Task: estimate the PET-OMAD-S (machine-learned potential) result for hafnia [Pca2_1, no. 29] (+0.5% [100] uniaxial strain).
Answer: atomic volume 10.9 A^3/atom
Measurements on unstrained HfO2 (P21/c) find a volume of 11.53 Å³/atom (diffraction).

Task: estimate the r²SCAN+D3(BJ) result for ordered Cd0.75Hg0.25Se [P-43m, no. 215].
Answer: atomic volume 28.5 A^3/atom

Task: estimate the r²SCAN+D3(BJ) result for bromine pentafluoride [Cmc2_1, no. 36].
Answer: atomic volume 14.8 A^3/atom

Task: estimate the GGA-PBEsol result for ScNaPoTe [R-3m, no. 166].
Answer: atomic volume 29.2 A^3/atom

Task: estimate the TM result for GaRu2Cr [Fm-3m, no. 225].
Answer: atomic volume 13.1 A^3/atom

Q: What does PET-MAD-S 1.6 (machine-learned potential) give for ZnTi2Hf [P4/mmm, no. 123]?
A: The atomic volume is 17.3 A^3/atom.

Q: What does GFN1-xTB (tight binding) give for Si7C [I-42m, no. 121] (under 7.5 GPa pressure)?
A: The atomic volume is 17.6 A^3/atom.

Task: estimate the optB88-vdW result for Pt4SiP [R-3m].
Answer: atomic volume 16.0 A^3/atom

Q: What does PET-MAD-S 1.6 (machine-learned potential) give for TiMoSi [Ima2]?
A: The atomic volume is 14.7 A^3/atom.

Q: What does r²SCAN give for Al3P2As [Imm2]?
A: The atomic volume is 21.2 A^3/atom.

Task: estimate the r²SCAN-L result for bismuth copper oxysulfide [P4/nmm, no. 129].
Answer: atomic volume 16.2 A^3/atom

Q: What does GGA-PBEsol give for ordered AlAs0.25Sb0.75 [P3m1, no. 156] (-1.5% [0001] uniaxial strain)?
A: The atomic volume is 27.4 A^3/atom.

Q: What does r²SCAN give for Ni2ReTi3 [P4/mmm, no. 123]?
A: The atomic volume is 14.0 A^3/atom.

Task: estimate the OFR2 result for Sn2InAu [P4mm, no. 99].
Answer: atomic volume 23.5 A^3/atom

Task: estimate the GGA-PBEsol result for MnAl2Te4 [I-42m].
Answer: atomic volume 30.3 A^3/atom

Task: estimate the GGA-PBEsol result for aluminum monoxycarbide [P-4m2, no. 115].
Answer: atomic volume 11.1 A^3/atom

Task: estimate the LDA result for Nb3HfSe6 [R-3, no. 148].
Answer: atomic volume 22.5 A^3/atom

Task: estimate the GGA-PBEsol result for Hf4Ta2Nb2Si3Ge [C2] (remark: doubtful: it relaxed to a cell whose proportions differ from the given one's by over 8%).
Answer: atomic volume 17.5 A^3/atom

Task: estimate the PET-MAD-S 1.6 (machine-learned potential) result for Ga2Te3 [I41md].
Answer: atomic volume 35.3 A^3/atom

Task: estimate the r²SCAN+rVV10 result for HgNi4Sb [C2/m, no. 12].
Answer: atomic volume 13.5 A^3/atom

Task: estimate the GGA-PBEsol result for ordered Cd0.25Hg0.75Te [Pmm2, no. 25].
Answer: atomic volume 34.4 A^3/atom

Q: What does PET-OMat-S (machine-learned potential) give for WC-type niobium mononitride (-3% [11-20] uniaxial strain)?
A: The atomic volume is 10.9 A^3/atom.
In the lab, unstrained NbN (P-6m2) shows a volume of 10.44 Å³/atom (diffraction).

Task: estimate the GFN1-xTB (tight binding) result for InAl2P2As [P3m1] (+4.5% biaxial strain in the (10-10) plane).
Answer: atomic volume 24.3 A^3/atom

Task: estimate the PET-OMAD-S (machine-learned potential) result for Ca2Zn2SiAl [P-6m2, no. 187].
Answer: atomic volume 21.0 A^3/atom